Simulation summary

Pb₅Mg₂Se₂Te₅ [R3m, No. 160] by MACE-MPA-0 (machine-learned potential) => V/N 31.3 Å³/atom
Mg₄Au₃Sb [I4/mmm, No. 139] by r²SCAN => V/N 19.0 Å³/atom
C₂₈H₃₀O₂S₂ [P1̄, No. 2], at 4 GPa by rVV10 (remark: doubtful: the cell isn't fully relaxed) => V/N 7.8 Å³/atom; vs experiment: C28H30O2S2 (P-1) at ambient pressure: volume 9.95 Å³/atom (293 K, diffraction)
wurtzite InN [P6₃mc, No. 186], (0001)-plane biaxial strain: +0.75% by GFN1-xTB (tight binding) => V/N 17.6 Å³/atom; vs experiment: unstrained InN (P63mc): volume 15.39 Å³/atom (diffraction)